Calculated properties

At the HSE03 level, BiRuLa2O6 in #146 shows a maximum local spin moment of 0.832 μ_B.

At the HSE06 level, Sb2FeGaO6 in #146 shows a maximum local spin moment of 4.184 μ_B.

According to PBE, SrPbRu2O6 in #31 (remark: doubtful) has a maximum local spin moment of 0.981 μ_B.

According to LDA, Ba2HfMnO6 in #123 (remark: not the ground state) has a maximum local spin moment of 2.466 μ_B.

When unstrained CoCl2 (rhombohedral, R-3m) is measured, the ordered moment is 3.1 μB (for Co, neutron diffraction). At the rVV10 level, CoCl2 in #164 (at the lattice parameters of CoBr2) shows a maximum local spin moment of 2.537 μ_B.

At the PBE+U level, Eu2Os5GaSi8 in I4/mmm shows a maximum local spin moment of 6.660 μ_B.

According to PBEsol, Ti3VO8 in #12 (biaxially strained by -0.75% in the (100) plane) has a maximum local spin moment of 0.654 μ_B, a strain energy of 1.123 meV atom⁻¹ and an average in-plane stress (σxx + σyy)/2 (tensile > 0) of -2.314 GPa.

According to PBE, Ag3Co3Sn2 in #160 has a maximum local spin moment of 1.280 μ_B.

According to PBEsol, NiAs-type MnSe has a maximum local spin moment of 4.052 μ_B.

At the r2SCAN level, NaMnGaF6 in #163 shows a maximum local spin moment of 4.650 μ_B.

When BiFeO3 (R3c) is measured, the ordered moment is 3.9 μB (for Fe, give or take 0.2, including the spin that spreads onto neighbouring oxygen, at 5 K, by inelastic neutron scattering, on a single crystal). According to r2SCAN, rhombohedral BiFeO3 in #161 (under 7.5 GPa) has a maximum local spin moment of 3.713 μ_B.

At the PBE level, a two-dimensional crystal of CrCl3 shows a maximum local spin moment of 2.675 μ_B.

According to AM05, KTlCr2F6 in #225 (biaxially strained by +1% in the (001) plane) has a maximum local spin moment of 3.700 μ_B, a strain energy of 1.005 meV atom⁻¹ and an average in-plane stress (σxx + σyy)/2 (tensile > 0) of 1.184 GPa.

According to HSE06, a two-dimensional crystal of SnCrTe3 has a maximum local spin moment of 3.314 μ_B.

According to PBE+U, Li4MnTe3O12 in #3 has a maximum local spin moment of 3.150 μ_B.

At the PBE level, Pb3SnRu2O9 in P4/mmm (+1.5% biaxial strain in the (110) plane, other dimensions held) shows a maximum local spin moment of 1.330 μ_B.

According to r²SCAN+rVV10, HfVO4 in #65 (uniaxially strained by +0.8% along [100]) has a maximum local spin moment of 1.013 μ_B.

At the PBEsol level, Hf2NbTiO8 in P-4m2 shows a maximum local spin moment of 0.002 μ_B.

At the PBE+U level, ZnFeGaO4 in Imma shows a maximum local spin moment of 4.300 μ_B.

At the PBE level, V3FeCo2C in #227 shows a maximum local spin moment of 1.530 μ_B.

According to PBE+U, NbCr2O6 in #41 has a maximum local spin moment of 2.740 μ_B.

At the PBE level, tetragonal MoO2 (remark: doubtful) shows a maximum local spin moment of 1.811 μ_B.

At the PBE level, tetragonal PbVO3 (spins antiparallel between neighbouring (100) planes) shows a maximum local spin moment of 1.039 μ_B.

At the HSEsol level, spinel MnCr2O4 shows a maximum local spin moment of 3.957 μ_B.